DFT results

Compound; Symmetry; Case; Method; Remark; Result; measured
triclinic C₁₈H₁₀Cl₂O₂S₂; P-1, No. 2; under 1 GPa; evGW0@PBEsol; -; calculated smallest direct gap 2.927 eV; C18H10Cl2O2S2 (P-1) at ambient pressure: optical gap 2.08 eV (295 K, optical spectroscopy)
monoclinic HfSn₂S₂Te₂Se₂; C2/m, No. 12; constrained to the TiSn₂S₂Te₂Se₂ lattice; rev-vdW-DF2; -; "mean distance to the nearest neighbour 2.672 Å; mean distance from the Hf site to its 6 nearest neighbours 2.729 Å"; -
monoclinic intermetallic NiTaNb₂W₄; C2/m, No. 12; -; vdW-DF3-opt2; -; density of states within about 0.2 eV of the Fermi level 0.824 states/eV per atom; -
tetragonal Zr₃NbCN₃; P4/mmm, No. 123; -; HSE06; -; volume 11.7 Å³/atom; -
BaAu2SiSe4; I222; -; r2SCAN; -; hole mass (harmonic mean over directions) 0.466 m_e; -
BaZn2Bi2; I4/mmm; +0.5% uniaxial strain along [110]; r2SCAN; -; density of states within about 0.2 eV of the Fermi level 0.237 states/eV per atom; -
monoclinic Hf₄ZrTi₃O₄ (hafnium zirconium titanium oxide); Cm, No. 8; -0.8% biaxial strain parallel to (010); r2SCAN; -; "longest distance from O to its first shell of neighbours 2.304 Å; strain normal to the (010) plane 0.517 %"; -
tetragonal Sn₃Ge (tin germanide); I-42d, No. 122; constrained to the Sn₃Pb lattice; HSE06; -; calculated band gap 0.00 eV; -
monoclinic Sn₃PtS₂Se₆; P2/m, No. 10; -; MACE-MPA-0+D3(BJ) (machine-learned potential); -; lowest optical phonon at the zone centre (negative if imaginary) 23.60 cm⁻¹; -
monoclinic C₁₀H₅F₅Fe; P2₁/m, No. 11; under 1 GPa; SOGGA11-X; -; calculated smallest direct gap 7.077 eV; -
orthorhombic Co₂Ni₃Si₁₀ (cobalt nickel silicide); Immm, No. 71; +1.2% biaxial strain parallel to (001); revTPSS; -; density of states within about 0.4 eV of the Fermi level 0.179 states/eV per atom; -
orthorhombic Ni₆Al₅Si (nickel aluminum silicide); Cmmm, No. 65; -; r2SCAN; -; density of states within about 0.4 eV of the Fermi level 0.376 states/eV per atom; -
NaSr2Pb2B3N6; Fmmm; -; HSE06; -; volume 15.4 Å³/atom; -
rhombohedral La₂CdPtO₆ (lanthanum cadmium platinum oxide); R-3, No. 148; -; PBEsol; -; volume 13.5 Å³/atom; -
orthorhombic TiMoPtSi₃ (titanium molybdenum platinum silicide); Amm2, No. 38; -1.2% [001] uniaxial strain; PBEsol; -; "density of states within about 0.2 eV of the Fermi level 0.556 states/eV per atom; energy relative to the unstrained cell 0.660 meV/atom; uniaxial stress, positive in tension -1.439 GPa"; -
orthorhombic intermetallic Ta₅Fe; Cmmm, No. 65; FM; r2SCAN; -; "density of states within about 0.4 eV of the Fermi level 0.987 states/eV per atom; spin polarisation near the Fermi level 6.46 %; largest spin moment on one atom 1.692 μB"; -
Ba2Au6SiGe; P4mm; at 6 GPa; PET-OMat-S (machine-learned potential); -; volume 22.0 Å³/atom; -
orthorhombic intermetallic TiV₄; Fmmm, No. 69; -; MACE-MPA-0 (machine-learned potential); without LO-TO splitting; highest zone-center phonon frequency 255 cm-1; -
rhombohedral La₂SnBr₂ (lanthanum tin bromide); R-3m, No. 166; -; HSE06+D3; -; calculated band gap 0.54 eV; -
trigonal Mg₂ZnS₂Te; P3m1, No. 156; -; PBEsol; -; density of states within about 0.2 eV of the Fermi level 0.134 states/eV per atom; -
triclinic Hf₁₂Te₃S; P1, No. 1; -; PBEsol; -; volume 20.7 Å³/atom; -
hexagonal intermetallic Ru₉Al; P-6m2, No. 187; -1.5% (11-20) biaxial strain, out-of-plane dimension fixed; PET-OMat-S (machine-learned potential); -; "energy relative to the unstrained cell 13.58 meV/atom; mean in-plane stress, positive in tension -10.92 GPa"; -
trigonal BaMnOsO₆ (barium manganese osmium oxide); P312, No. 149; magnetic ordering: UUD; LDA; -; largest spin moment on one atom 2.457 μB; -
triclinic AlGa₃TeSeS₂; P1, No. 1; P1 ordering, 0% unlike pairs; HSE12s; -; calculated band gap 1.87 eV; -
BaTiH4; R-3m; -; RPA@r2SCAN; doubtful: it includes the strain energy of another functional's geometry; formation energy -0.21 eV/atom; -
monoclinic BaAu₂As₂ (barium gold arsenide); P2₁/m, No. 11; -; PBEsol; -; volume 22.4 Å³/atom; -
Cs2NaFeBr6; Fm-3m; -; HSE06; "not the ground state; doubtful: the result may have an error that comes from the set-up or the analysis"; mean electron effective mass 0.83 m_e; -
trigonal Ba₆Mo₃O₁₄ (barium molybdenum oxide); P3, No. 143; -; PBEsol; -; volume 17.5 Å³/atom; -
cubic MnGe (manganese germanide); P2₁3, No. 198; +1.5% [001] uniaxial strain; r2SCAN; -; "density of states within about 0.2 eV of the Fermi level 0.426 states/eV per atom; spin polarisation near the Fermi level -12.57 %; largest spin moment on one atom 2.552 μB"; unstrained MnGe (B20 cubic, P213): ordered moment 1.83 μB (for Mn, 10 K, neutron powder diffraction)
triclinic AgAuS (silver gold sulfide); P1, No. 1; P1 ordering, 62% unlike pairs; r2SCAN+D3(BJ); -; volume 22.6 Å³/atom; -
FeAu3C6N6; P-31m; -; mBEEF; -; net magnetic moment 0.00 μB/atom; -
tetragonal Cs₂UO₄ (cesium uranium oxide); I4/mmm, No. 139; +2.25% (001) biaxial strain, out-of-plane dimension fixed; r2SCAN; without LO-TO splitting; highest zone-center phonon frequency 689 cm-1; -